{"formula": "4H-Si", "xc": "DFT-PBE", "mean atomic volume [Å³/atom]": 20.4, "experimental value": "Si (Fd-3m): volume 20.02 Å³/atom (diffraction)"}
{"formula": "Hf₂N₃V₂", "sg": "R3m", "xc": "DFT (LDA)", "remark": "doubtful: it includes the strain energy of another functional's geometry", "formation energy per atom [eV atom⁻¹]": -1.56}